We ran PET-OMat, harmonic, on a structure that the potential relaxed and DFT didn't on WIrAg2O6 (#10) and found that its lowest optical phonon at Γ (negative if imaginary) by a learned potential is -66 cm⁻¹, its highest phonon at Γ without the LO shift by a learned potential is 871 cm⁻¹, its lowest phonon among the waves that double the cell (negative if imaginary) by a learned potential is -66 cm⁻¹, its most imaginary phonon (negative, or 0 if there is none) by a learned potential is -66 cm⁻¹ and its top of the phonon spectrum by a learned potential is 873 cm⁻¹. We ran DFT-r2SCAN on K2TiAs2 (Ibam) and found that its magnetic moment is 0.0 μB per atom. We ran DFT-r2SCAN on SnGe(010) (#11) and found that its work function is 4.6 eV. We ran r2SCAN+rVV10 on IrRuO5 (#129) and found that its magnetic moment is 0.0 μB per atom. When VNb3Sc2N6 (#193) is calculated with DFT-PBEsol, the magnetic moment is 0.2 μB per atom. When Mo3As5 (#12) is calculated with r2SCAN+rVV10, the volume is 17 Å³ per atom. When Mo9Si (#85) is calculated with DFT-r2SCAN, the magnetic moment is 0.0 μB per atom. When Ga4Cu3Mn9(001) (#123) is calculated with DFT-r2SCAN, the surface energy is 1.7 J/m². When MnCuYO4 (#10) is calculated with r2SCAN+U, the largest atomic moment is 3.26 μB, the magnetisation is 0.00 T and the lead of parallel spins over the best other order is -38 meV per magnetic atom. We ran DFT-HSE06 on (KrF2)(ClF5) (P212121) and found that its computed band gap is 5.2 eV. We ran evGW0 on K7P3 (#194) and found that its computed band gap is 1.0 eV. When Y2RuO7 (#26) is calculated with r2SCAN+rVV10, the density is 4.83 g/cm³, the energy above competing phases is 169 meV/atom, the cohesive energy is 5.78 eV/atom and the states at Fermi level is 0.26 per eV per atom. We ran DFT-r2SCAN on MnGeSi2N5 (#8) and found that its volume is 10 Å³ per atom. In experiments on PtP2 (Pa-3), the volume is 15.40 Å³/atom (diffraction). We ran the learned potential PET-MAD, at its own relaxed structure and not DFT's on PtP2 (R-3m) and found that its volume in a learned potential, at its own relaxed structure is 17.29 Å³ per atom, its formation energy in a learned potential, at its own relaxed structures is -0.553 eV per atom and its energy above rivals in a learned potential, at its own relaxed structures is 239 meV per atom. We ran diffusion Monte Carlo on cohesion (with LDA's fixed nodes, against r2SCAN) on PON (#24) and found that its correction by diffusion Monte Carlo to the cohesive energy is -0.04 eV per atom. When Co2Ge3S8 (#81) is calculated with DFT-r2SCAN, the magnetic moment is 0.0 μB per atom.